DFT results

1. CuAl₄ intermetallic in Immm, no. 71, (001) surface, 21.1 Å thin film: LDA (remark: doubtful: it includes the strain energy of another functional's geometry) surface energy γ 1.0 J/m^2
2. rocksalt titanium(III) nitride, (110) surface, 6.0 Å thin film: BLYP WF 3.1 eV [measured: TiN (Fm-3m): work function 3.75 eV]
3. Cu2SnS3 in Cc: PBEsol formation enthalpy -0.4 eV per atom [measured: formation enthalpy -263.8 kJ/mol, or -0.4557 eV/atom (powder, measured enthalpy of 2CuS + SnS reaction)]
4. Si₇Ge in P-43m, no. 215, As replacing Ge, 1 of 4 replaced: PW91 (remark: doubtful) cell spin magnetic moment 0.347 μB, maximum spin magnetic moment on a single atom 0.009 μB
5. MoFePtNi intermetallic in P4mm, no. 99: PET-OMat-S (machine-learned potential) compression modulus 220 GPa
6. magnesium gallium aluminum oxide Mg₂GaAl₃O₈ in C2/m, no. 12, neutral H in an interstitial position, 28-site supercell, all Δμ = 0 relative to the elemental phases: SCAN (remark: doubtful: it includes the strain energy of another functional's geometry) ΔE_f 3.4 eV
7. Pt₄TeS₃Se₄ in P3, no. 143, neutral Pt on the Se site (site 2 of 2), 36-site supercell, all Δμ = 0 relative to the elemental phases: rev-vdW-DF2 (remark: doubtful: it includes the strain energy of another functional's geometry) ΔE_f 0.8 eV
8. CuPt-ordered InAlP2 in R3m, (11-20) surface, 4.1 Å film: optB88-vdW (remark: doubtful: it includes the strain energy of another functional's geometry) surface energy γ 0.7 J/m^2
9. Hf2Sn2TeS3Se4, sheet: PET-OMat-S (machine-learned potential) mixing energy relative to isostructural HfSnS₂Se₂ and HfSnTe₂Se₂ sheets -5.360 meV per atom
10. NiSi2 in Fm-3m, neutral Ni vacancy, 24-atom cell: PBEsol mean radial shift ⟨Δr⟩ of the defect's first neighbours (negative if inward) -0.086 Å, largest atomic shift in the host crystal 0.119 Å
11. strontium magnesium selenide SrMgSe₂ in R-3m, no. 166, neutral native Mg interstitial, -1.5% biaxial strain in the (0001) plane (cubic {111}), 28-atom supercell: PBE (remark: doubtful: a missing or small moment may come from starting with too little spin, or none) cell spin magnetic moment 0.000 μB, maximum spin magnetic moment on a single atom 0.000 μB
12. GeAsSe, Ga replacing Ge (site 1 of 2) in a sheet, 25% Ga-doped: PBEsol (remark: doubtful) WF 5.5 eV